| Crystal | Symmetry | System | Theory | Remark | Result | lab value |
|---|---|---|---|---|---|---|
| CuAl2-type iron digermanide | - | at 6 GPa | r2SCAN meta-GGA | - | density of electronic states g(E) within roughly 0.2 eV on either side of the Fermi level 0.353 states/eV per atom; electron spin polarization in an energy window around E$_F$ -2.19 %; largest local magnetic moment (spin contribution) 1.721 Bohr magnetons | FeGe2 (tetragonal Al2Cu type, I4/mcm) at ambient pressure: ordered moment 1.2 μB (for Fe) |
| trigonal Sn$_3$Ge$_4$C | P3m1, No. 156 | - | rev-vdW-DF2 | - | density of electronic states g(E) within roughly 0.2 eV on either side of the Fermi level 0.110 states/eV per atom | - |
| orthorhombic intermetallic HfTi$_2$Re | Immm, No. 71 | - | MS0 | - | density of electronic states g(E) within roughly 0.2 eV on either side of the Fermi level 0.923 states/eV per atom; average v$_F$ 2.962 10⁵ m/s | - |
| tetragonal intermetallic BaCa$_4$Mg | P4/mmm, No. 123 | - | HSE06 hybrid DFT | doubtful: it relaxed to a cell whose proportions differ from the given one's by over 8% | density of electronic states g(E) within roughly 0.2 eV on either side of the Fermi level 0.796 states/eV per atom | - |
| SrPdAuSi2 | I-4m2 | - | GGA-PBEsol | - | density of electronic states g(E) within roughly 0.2 eV on either side of the Fermi level 0.448 states/eV per atom; G$_{Hill}$ 47.19 GPa; Hill-averaged Young's modulus 123.0 GPa; elastic stiffness c11 170.1 GPa; elastic stiffness c12 52.06 GPa; elastic stiffness c13 80.92 GPa | - |
| tetragonal intermetallic Ni$_7$Al | I4/mmm, No. 139 | -1.5% biaxial strain in the (100) plane | MS-B86bl | - | density of electronic states g(E) within roughly 0.2 eV on either side of the Fermi level 0.956 states/eV per atom; electron spin polarization in an energy window around E$_F$ -57.77 %; largest local magnetic moment (spin contribution) 0.655 Bohr magnetons | - |
| cubic intermetallic Pt$_7$Cu | Fm$\bar{3}$m, No. 225 | - | rev-vdW-DF2 | - | density of electronic states g(E) within roughly 0.2 eV on either side of the Fermi level 1.230 states/eV per atom | - |
| orthorhombic intermetallic Mo$_2$InSn$_3$ | Fmm2, No. 42 | - | HSEsol | - | density of electronic states g(E) within roughly 0.2 eV on either side of the Fermi level 0.457 states/eV per atom | - |